DFT results

PET-OMat-S (machine-learned potential) gives ZnCoY2C (No. 123) (remark: without LO-TO splitting) a highest optical phonon frequency at Γ of 788 1/cm.
rVV10 gives Al2Ba2Se5 (No. 164) an atomic volume of 31 Å³ per atom.
DFT (LDA) gives CGe13 (I-4m2) a calculated band gap Eg of 0.0 eV.
DFT (r2SCAN) gives Na2LaBiSe4 (P2/m) (remark: without LO-TO splitting) a highest optical phonon frequency at Γ of 180 1/cm.
DFT (r2SCAN) predicts that BaSeCl (No. 71) has an electron effective mass of 0.40 mₑ.
BLYP gives NiPd2 (No. 139) (uniaxially strained by +3% along [001], zero transverse strain) a total magnetic moment per atom of 0.5 μB per atom.
DFT-PBEsol predicts that ZnCd2Al2Se6 (P1) has a lowest zone-centre optic mode frequency (negative when imaginary) of 42.83 1/cm, an orientationally averaged electronic relative permittivity εr,∞ of 6.617 and an isotropically averaged refractive index n(λ → ∞) of 2.572.
optB86b-vdW predicts that Zr2O (No. 58) has an atomic volume of 16 Å³ per atom.
DFT (LDA) predicts that hexagonal boron nitride (+3.6% [11-20]/[0001] shear strain) has a calculated band gap Eg of 4.0 eV. In experiments on unstrained BN (hexagonal, P63/mmc), the band gap is 6.0 eV (direct).
SCAN gives sodium hexafluorotantalate (NaTaF6) (No. 225) (remark: doubtful) an electron effective mass of 6.96 mₑ.
BEEF-vdW gives InScY2N4 (No. 123) a lowest zone-centre optic mode frequency (negative when imaginary) of -171.8 1/cm.
GW (G0W0@PBE) predicts that GaAl3N4 (R3m) (-1% biaxial strain in the (0001) plane) has a calculated minimum direct energy gap of 4.619 eV. When Al0.75Ga0.25N (alloy, wurtzite, P63mc) is measured, the band gap is 5.25 eV (film, 300 K, deep-UV photoluminescence).
DFT (r2SCAN) gives Zn2Hg2BeSe5 (No. 119) (remark: without LO-TO splitting) a highest optical phonon frequency at Γ of 472 1/cm.
DFT (r2SCAN) gives TlNa2PSe4 (No. 121) a ΔHf of -0.7 eV/atom.
PET-OMAD-S+D3(BJ) (machine-learned potential) predicts that CdBaLi2Sb2 (No. 12) (remark: without LO-TO splitting) has a highest optical phonon frequency at Γ of 362 1/cm.
DFT (LDA) predicts that BiAlKH (No. 156) has an atomic volume of 24 Å³ per atom.